- delta′-NbN, +1% biaxial strain in the (0001) plane, other dimensions held: PET-OMat-S (machine-learned potential) lowest optical phonon at the zone centre (negative if imaginary) 173.2 cm⁻¹
- rock-salt LaAs (space group Fm3̄m, cubic), +4.5% biaxial strain in the (001) plane, other dimensions held: PBE+SOC (remark: doubtful) density of states within about 0.2 eV of the Fermi level 0.069 states/eV per atom
- orthorhombic NaTaO₃ (space group Pnma, orthorhombic): PBEsol (remark: without LO-TO splitting) top optical phonon 937 cm⁻¹
- Ag₃Cu₃Sn₂ (space group Pmm2, orthorhombic), -2% biaxial strain in the (001) plane: r2SCAN volume 16 Å³ per atom
- ordered Hf₀.₈Ti₀.₂N (space group I4/mmm, tetragonal), +1% biaxial strain in the (001) plane, other dimensions held: PBEsol density of states within about 0.2 eV of the Fermi level 0.353 states/eV per atom, energy relative to the unstrained cell 4.810 meV/atom, mean in-plane stress, positive in tension 6.982 GPa
- CeAu4Si2 (space group Cmmm): LDA (VWN) largest spin moment on one atom 0.685 μB
- ordered In₀.₆Ga₀.₄Sb (space group R3m, rhombohedral), -2% biaxial strain in the (0001) plane: LDA density of states within about 0.2 eV of the Fermi level 0.030 states/eV per atom, energy relative to the unstrained cell 8.193 meV/atom, mean in-plane stress, positive in tension -2.179 GPa
- ordered Hf₀.₅Ti₀.₅VO₄ (space group Cmm2, orthorhombic), -2.4% uniaxial strain along [100]: PBE (remark: doubtful: the average over energy may be far from the value at the Fermi level itself, and can even change the other way) spin polarisation near the Fermi level 94.48 %
- LuBa₂Cu₃O₆ (space group P4/mmm, tetragonal), +2.4% uniaxial strain along [001]: SCAN (remark: doubtful) density of states within about 0.4 eV of the Fermi level 0.227 states/eV per atom
- FeClI, two-dimensional crystal: PBEsol mean distance to the nearest neighbour 2.564 Å, height between the outermost atoms 2.961 Å, lattice constant a 3.705 Å, mean distance from the Fe site to its 6 nearest neighbours 2.609 Å
- Hg₂O (space group Pn3̄m, cubic): LDA energy of formation 0.0 eV per atom
- VFe (space group Pm-3m), on the lattice of VRu: PET-OMat-S (machine-learned potential) shear modulus (Hill average) 45.41 GPa, Young's modulus (Hill average) 122.8 GPa, elastic constant C11 180.3 GPa, elastic constant C12 117.2 GPa, elastic constant C44 57.96 GPa [experiment: unstrained VFe (Pm-3m): shear modulus = 65.6 GPa (ultrasonic pulse-echo)]
- cubic perovskite SrCoO₃: r2SCAN net moment 0.5 μB per atom [experiment: net moment = 0.5 μB/atom (on a bulk sample)]
- magnesite (MgCO₃) (space group R3̄c, rhombohedral), +3.6% uniaxial strain along [11-20]: PBE+D3 energy relative to the unstrained cell 7.161 meV/atom, uniaxial stress, positive in tension 6.453 GPa
- CaMg2Bi2 (space group P-3m1): PET-OMAD-S (machine-learned potential) lowest optical phonon at the zone centre (negative if imaginary) 57.94 cm⁻¹
- BiAlO3 (space group I4/mcm), on the lattice of YAlO3: HSE06@PBE computed smallest direct gap 2.817 eV
- ScZn₅ (space group P6/mmm, hexagonal), on the lattice of ScNi5: LDA computed band gap 0.0 eV
- ferroelectric LiNbO₃: PET-OMAD-S (machine-learned potential) (remark: without LO-TO splitting) top optical phonon 864 cm⁻¹ [experiment: LiNbO3 (R-3): highest zone-centre phonon = 738 cm⁻¹ (powder, Raman scattering)]
- Sr₂TiGeO₆ (space group Fm3̄m, cubic): revPBE (remark: doubtful) hole mass (harmonic mean over directions) 1.129 m_e
- TaWCo₆ (space group P6̄m2, hexagonal), spins ferromagnetic: MS2 (remark: doubtful) volume 11 Å³ per atom
- Sb2Te3 (space group Immm): LDA density of states within about 0.2 eV of the Fermi level 0.616 states/eV per atom
- orthorhombic GeS (space group Pnma), -1% uniaxial strain along [010]: rev-vdW-DF2 energy relative to the unstrained cell 0.306 meV/atom, uniaxial stress, positive in tension -0.539 GPa
- Hf3VO8 (space group C2/m): HSE03 largest spin moment on one atom 0.827 μB
- HgRuP2 (space group R3m), at 3 GPa: PBE density of states within about 0.2 eV of the Fermi level 0.767 states/eV per atom, mean Fermi velocity 3.860 10⁵ m/s